Calculated properties

Au3Cu (Pm-3m), -3% uniaxial strain along [111]
functional: HSE06 hybrid DFT
lowest zone-centre optic mode frequency (negative when imaginary): 80.56 cm^-1

tetragonal BaMg4Ge2Si (P4/mmm)
functional: HSE06 hybrid DFT
bulk modulus B: 52 GPa

orthorhombic Au2SnSSe2 (Cmc21)
functional: PET-MAD-S 1.6 (machine-learned potential)
remark: doubtful: it relaxed to a cell whose proportions differ from the given one's by over 8%; without LO-TO splitting
highest optical phonon frequency at Γ: 343 cm^-1

monoclinic Pb2Nb2O7 (C2/m)
functional: LAK
calculated Eg^dir: 3.599 eV

trigonal BaAl2SiSn (P3m1)
functional: DFT-LDA
density of states within about 0.2 eV of the Fermi energy: 0.256 states/eV per atom

cubic Cu3Te (Pm-3m)
functional: optB86b-vdW
density of states within about 0.2 eV of the Fermi energy: 0.218 states/eV per atom
avg. Fermi velocity vF: 9.479 10⁵ m/s

rhombohedral Rb2SrSe2O8 (R-3m)
functional: GGA-PBEsol
bulk modulus B: 38 GPa

InGa2SbAs2 (Cm)
functional: PET-OMat-S (machine-learned potential)
formation energy: -0.23 eV/atom

RbKZn2F6 (Fm-3m)
functional: GGA-PBEsol
static dielectric constant κ: 9.1

hexagonal KBrF2 (P63/mmc)
functional: r2SCAN meta-GGA
lowest zone-centre optic mode frequency (negative when imaginary): -25.78 cm^-1
mean electronic dielectric constant ε∞: 2.155
n_avg (long-wavelength limit, mean over directions): 1.468
linear birefringence (e-ray index minus o-ray index): 0.222

cubic Co3NiFe4 (Im-3m)
functional: GGA-PBEsol
lowest zone-centre optic mode frequency (negative when imaginary): -58.12 cm^-1

SrPbO3 (R-3), on the lattice of BaPbO3
functional: GGA-PBEsol
remark: without LO-TO splitting
highest optical phonon frequency at Γ: 475 cm^-1

rock-salt PbTe
functional: r²SCAN+SOC
mean atomic volume: 34.7 Å3/atom
experiment: volume 33.90 Å³/atom (diffraction)

rhombohedral LaGaIn2O6 (R-3)
functional: optPBE-vdW
remark: without LO-TO splitting
highest optical phonon frequency at Γ: 563 cm^-1

ScNbC2 (R-3m)
functional: MS2
remark: doubtful: it includes the strain energy of another functional's geometry
formation energy: -0.68 eV/atom

monoclinic LiCuP2 (C2/m), same cell size and shape as LiAuP2
functional: r2SCAN meta-GGA
calculated band gap Eg: 0.19 eV

hexagonal Sr5Mg (P-62m), same cell size and shape as Ca5Mg
functional: GGA-PBEsol
Drude ħω_p (rms average over x, y and z): 1.568 eV
Drude plasma frequency for light polarized in the basal plane: 1.641 eV
c-axis Drude plasma frequency: 1.411 eV
ρ × λ (directional average): 50.58 10⁻¹⁶ Ω m²
basal-plane resistivity scaling figure of merit (ρ0λ): 53.16 10⁻¹⁶ Ω m²
ρ0λ along c: 46.11 10⁻¹⁶ Ω m²

D0c Pt3Al
functional: PET-OMat-S (machine-learned potential)
formation energy: -0.70 eV/atom
experiment: Pt3Al (P4/mbm): formation enthalpy -280 kJ/mol, or -0.7255 eV/atom (quoted from the de Boer 1988 and Pretorius 1991 compilations)

orthorhombic LiNCO (Cmcm)
functional: rVV10
lowest zone-centre optic mode frequency (negative when imaginary): 72.56 cm^-1

orthorhombic ordered Cd0.25Hg0.75S0.25Te0.75 (Amm2), +1.6% biaxial (001) strain at constant perpendicular cell length
functional: GGA-PBEsol
strain energy Es: 4.655 meV/atom
average of the two in-plane principal stresses (tension taken as positive): 1.403 GPa

Ba2ZrNbO6 (Fm-3m), at 6 GPa
functional: HSE06 hybrid DFT
density of states within about 0.2 eV of the Fermi energy: 0.185 states/eV per atom

rhombohedral AlBNAs (R3m), biaxial ε∥ = -2%, (11-20) plane
functional: MS2
strain energy Es: 12.67 meV/atom
average of the two in-plane principal stresses (tension taken as positive): -8.352 GPa

trigonal Al2NP (P3m1), biaxial ε∥ = -0.5%, (0001) plane
functional: r²SCANh
calculated band gap Eg: 0.68 eV

trigonal Hg2Mg4SeTe5 (P3m1)
functional: r2SCAN meta-GGA
mean atomic volume: 33.3 Å3/atom

LiCu3TiTe4 (P-43m), +4.5% biaxial strain in the (111) plane, other dimensions held
functional: HSEsol+SOC
lowest zone-centre optic mode frequency (negative when imaginary): 59.48 cm^-1

monoclinic Pt2SiGe2 (Cm)
functional: PET-OMat-S (machine-learned potential)
Hill-averaged shear modulus GH: 26.75 GPa
Young's modulus E in the Hill approximation: 72.91 GPa
Poisson's ratio νH in the Hill approximation: 0.363
polycrystalline P-wave velocity: 3.548 km/s
polycrystalline shear wave velocity: 1.647 km/s
Debye characteristic temperature from elastic data: 207.0 K

orthorhombic CSi7 (Amm2)
functional: GGA-PBEsol
density of states within about 0.2 eV of the Fermi energy: 0.110 states/eV per atom
Hill-averaged shear modulus GH: 62.13 GPa
Young's modulus E in the Hill approximation: 155.0 GPa
Poisson's ratio νH in the Hill approximation: 0.247
empirically estimated Vickers hardness: 9.381 GPa
polycrystalline P-wave velocity: 8.598 km/s

monoclinic ordered In0.5Ga0.25Al0.25N (Pm)
functional: r2SCAN meta-GGA
calculated band gap Eg: 0.90 eV

orthorhombic Bi2OS2 (Cmc21)
functional: PET-OMat-S (machine-learned potential)
directionally averaged lattice thermal conductivity κL at 300 K: 1.040 W/m-K
isotropic average of the lattice thermal conductivity tensor at 300 K in the absence of isotopic disorder: 1.041 W/m-K

tetragonal ordered TiPtNiIn0.5Al0.5 (P-4m2)
functional: OFR2
mean atomic volume: 14.5 Å3/atom

CsCl-type LiPd (Pm-3m), +2% biaxial strain in the (111) plane
functional: r2SCAN meta-GGA
unit-cell edge length a: 2.987 angstrom
calculated density: 7.070 g/cc
average nearest-neighbor distance ⟨dNN⟩: 2.530 angstrom
shortest Pd nearest-neighbour distance: 2.530 angstrom
largest Pd–ligand distance in the first coordination shell: 2.605 angstrom
lattice strain perpendicular to the (111) planes: -1.322 %
experiment: unstrained LiPd (Pm-3m): a = 2.986 Å (diffraction)

tetragonal In3NSb2 (I-4m2)
functional: GGA-PBEsol
density of states within about 0.2 eV of the Fermi energy: 0.345 states/eV per atom